First-principles data

According to r2SCAN+rVV10, C8H16Ba2O14 (space group P-1) (remark: without LO-TO splitting) has a highest-frequency Γ mode without LO–TO splitting of 3578 cm-1.
At the PBEsol+U level, columbite nickel niobate (remark: without LO-TO splitting) shows a highest-frequency Γ mode without LO–TO splitting of 868 cm-1. Experiment gives it a highest zone-centre phonon of 882 cm⁻¹ (columbite, orthorhombic, powder, 300 K, micro-Raman).
At the r2SCAN meta-GGA level, FeRuP4 (space group P2/m) (remark: without LO-TO splitting) shows a highest-frequency Γ mode without LO–TO splitting of 497 cm-1.
At the r2SCAN meta-GGA level, barium nitride hydride (Ba2NH) (space group R-3m) (remark: without LO-TO splitting) shows a highest-frequency Γ mode without LO–TO splitting of 670 cm-1.
According to r2SCAN meta-GGA, NaGe3P3 (space group Pmc2_1) (remark: without LO-TO splitting) has a highest-frequency Γ mode without LO–TO splitting of 400 cm-1.
According to r2SCAN meta-GGA, HoAsO4 (space group I41/amd) (remark: without LO-TO splitting) has a highest-frequency Γ mode without LO–TO splitting of 893 cm-1. In experiments on it, the highest zone-centre phonon is 895 cm⁻¹ (polarised Raman).
At the r2SCAN meta-GGA level, ZrSiO4 (space group I41/amd) (remark: without LO-TO splitting) shows a highest-frequency Γ mode without LO–TO splitting of 1011 cm-1. Measurements on it find a highest zone-centre phonon of 1008 cm⁻¹ (zircon, tetragonal, Raman spectroscopy).
At the r2SCAN+U level, Y2MnF8 (space group C2/m) (remark: without LO-TO splitting) shows a highest-frequency Γ mode without LO–TO splitting of 483 cm-1.
According to r2SCAN+U, Rh2O3(II)-type iron(III) oxide (space group Pbcn) (remark: without LO-TO splitting) has a highest-frequency Γ mode without LO–TO splitting of 663 cm-1. Experiment gives Fe2O3 (corundum-type alpha, R-3c) a highest zone-centre phonon of 614 cm⁻¹ (powder, Raman).
According to r2SCAN meta-GGA, orthorhombic strontium stannate (space group Pnma) (remark: without LO-TO splitting) has a highest-frequency Γ mode without LO–TO splitting of 750 cm-1.
At the r2SCAN meta-GGA level, SrNi2Ge2 (space group I4/mmm) (remark: without LO-TO splitting) shows a highest-frequency Γ mode without LO–TO splitting of 250 cm-1.
At the r2SCAN meta-GGA level, TaO(AsO4) (space group Pnma) (remark: has imaginary modes; without LO-TO splitting) shows a highest-frequency Γ mode without LO–TO splitting of 1080 cm-1.